At the r²SCAN level, RbSc(SeO3)2 [P63mc, hexagonal] shows a formation energy of -1.9 eV/atom. At the HSE06, corrected for spin-orbit coupling level, kagome CsTi3Bi5 shows a formation energy of -0.3 eV/atom. According to r²SCAN, chalcopyrite CuAlSe2 [I-42d] has a formation energy of -0.8 eV/atom. Measurements on UAl3 (Pm-3m) find a formation enthalpy of -108.4 kJ/mol (298 K, adiabatic calorimetry). At the r²SCAN level, UAl3 [Pm-3m] shows a formation energy of -0.3 eV/atom. At the r2SCAN+rVV10, corrected for spin-orbit coupling level, KSbSe2 [P-1, triclinic] shows a formation energy of -0.8 eV/atom. In the lab, Mg3(PO4)2 (P21/c) shows a formation enthalpy of -3780 kJ/mol (powder, 298 K, tabulated thermochemical value). According to revTPSS, farringtonite (magnesium phosphate) has a formation energy of -2.7 eV/atom. According to r2SCAN+rVV10, corrected for spin-orbit coupling, RbAg2SbS4 [P3221, trigonal] has a formation energy of -0.5 eV/atom. At the rev-vdW-DF2 level, alpha-ZrCr2 shows a formation energy of 0.0 eV/atom. Experimentally, RbH (Fm-3m) has a formation enthalpy of -52.3 kJ/mol (single crystal, 298 K). According to B3LYP, NaCl-type rubidium hydride has a formation energy of -0.3 eV/atom. Experiment gives GdPd (Cmcm) a formation enthalpy of -165.2 kJ/mol (powder, direct synthesis calorimetry). According to PBE+D3, GdPd [Cmcm, orthorhombic] has a formation energy of -0.8 eV/atom. When PbCrO4 (P21/c) is measured, the formation enthalpy is -926.8 kJ/mol (298 K, solution calorimetry by Dellien et al.). At the B3LYP level, monoclinic lead chromate shows a formation energy of -1.7 eV/atom. Experiment gives Ti4O7 (P-1) a formation enthalpy of -3404.5 kJ/mol, or -3.2078 eV/atom (single crystal, 298.15 K, 3rd law equilibria). According to optB88-vdW, tetratitanium heptoxide (Ti4O7) [P-1, triclinic] has a formation energy of -3.3 eV/atom. In the lab, YTaO4 (P2/c) shows a formation enthalpy of -2067 kJ/mol (M' monoclinic, powder, 298 K, oxide melt solution calorimetry with literature oxide enthalpies). At the revPBE+D3 level, M'-yttrium tantalate [P2/c, monoclinic] shows a formation energy of -3.2 eV/atom. At the MACE-MPA-0 (a learned potential that was trained on PBE), at its own relaxed structure and not DFT's level, Hf3Ge2 [P4/mbm, tetragonal] shows a formation energy of -0.7 eV/atom. According to OFR2, TaNi3 [P21/m] has a formation energy of -0.4 eV/atom. Experimentally, RuSe2 (Pa-3) has a formation enthalpy of -38.6 kcal/mol (298 K). At the r²SCAN level, RuSe2 [Pa-3] shows a formation energy of -0.5 eV/atom. In experiments on SiS2 (Ibam), the formation enthalpy is -250.6 kJ/mol (298 K). According to r²SCAN, orthorhombic silicon disulfide has a formation energy of -0.8 eV/atom. According to LAK, tungsten tetraboride (WB4) [P63/mmc, hexagonal] has a formation energy of -0.2 eV/atom. According to GGA-PBE, AlTi4N3 MAX phase has a formation energy of -1.5 eV/atom. According to r2SCAN+D4, cubanite (CuFe2S3) [Pnma] has a formation energy of -0.6 eV/atom. As measured, NaB3O5 (P21/c) has a formation enthalpy of -2299.1 kJ/mol (monoclinic, 298 K). At the HSE level, sodium triborate (NaB3O5) [P21/c, monoclinic] shows a formation energy of -2.5 eV/atom. Measurements on LuH2 (Fm-3m) find a formation enthalpy of -49.5 kcal/mol, or -0.716 eV/atom (from dissociation pressures). At the r²SCAN level, fluorite-type lutetium dihydride shows a formation energy of -0.8 eV/atom. Measurements on NbF5 (C2/m) find a formation enthalpy of -1810 kJ/mol (298 K). At the revPBE level, niobium pentafluoride (NbF5) [C2/m, monoclinic] (remark: it relaxed far from the starting structure) shows a formation energy of -3.1 eV/atom. Measurements on ZnTe (F-43m) find a formation enthalpy of -119.2 kJ/mol (experimental value from handbooks). According to HSE06+D3, cubic zinc telluride has a formation energy of -0.5 eV/atom.